Compound  Symmetry  Method  Remark  Result  expt.
LaCe2PbSn6  Cmmm  r2SCAN  -  net magnetic moment μ 0.00 Bohr magnetons per atom  -
La2Cu3Si  Fmmm  r2SCAN  metallic, and in good metals electrons carry most of the heat  bulk/shear modulus ratio 3.43; vl 4.08 km/s; transverse speed of sound 1.87 km/s; average acoustic velocity 2.11 km/s; Debye temp. 227 K; glass limit of κ_lat 0.57 W m⁻¹ K⁻¹  -
LaMn2Si2  #139  r2SCAN with spin–orbit coupling  -  MAE density 0.50 MJ/m³; magnetic anisotropy energy (MAE) 0.14 meV per magnetic atom  -
Ni2Sc2Sn  #127  r2SCAN  -  atomic volume 16.8 Å^3/atom  volume = 17.00 Å³/atom (diffraction)
Cl6CuPb2  #14  r2SCAN+rVV10  -  electron band mass 16.00 m0  -
Zr2PdAl6  P-3m1  r2SCAN  -  main component Vzz of the EFG tensor at Zr 2.37 ×10²¹ V/m²; quadrupole asymmetry parameter for zirconium 0.00; Zr quadrupolar coupling constant CQ (absolute value) 10.1 MHz; frequency of the uppermost Zr NQR line 3.03 MHz; main component Vzz of the EFG tensor at Pd 2.55 ×10²¹ V/m²; quadrupole asymmetry parameter for palladium 0.00  -
La2Pd4Al3Si  P-4m2  r2SCAN  -  L* 80; color coordinate a* 0.00; colour coordinate b* 8; metric chroma C*ab 8  -
cuprous chromite  #194  r2SCAN+U  -  Cr quadrupolar coupling constant CQ (absolute value) 5.18 MHz; frequency of the uppermost Cr NQR line 2.60 MHz; main component Vzz of the EFG tensor at O 2.71 ×10²¹ V/m²; quadrupole asymmetry parameter for oxygen 0.05; O quadrupolar coupling constant CQ (absolute value) 1.68 MHz; frequency of the uppermost O NQR line 0.502 MHz  -
Rb(NH3)2Br  C2/c  r2SCAN+rVV10  -  atomic volume 13.2 Å^3/atom  -
cubic perovskite barium bismuthate  -  r2SCAN  -  N(EF) 0.16 per eV per atom  -
Sc6Ge2SbSe3  C2/m  r2SCAN  -  average Sc Bader charge 1.62 e; average Ge Bader charge -1.91 e; average Sb Bader charge -1.59 e; average Se Bader charge -1.44 e  -
AgCe3Cs4S8  #166  r2SCAN+rVV10  -  theoretical bandgap energy 0.00 eV  -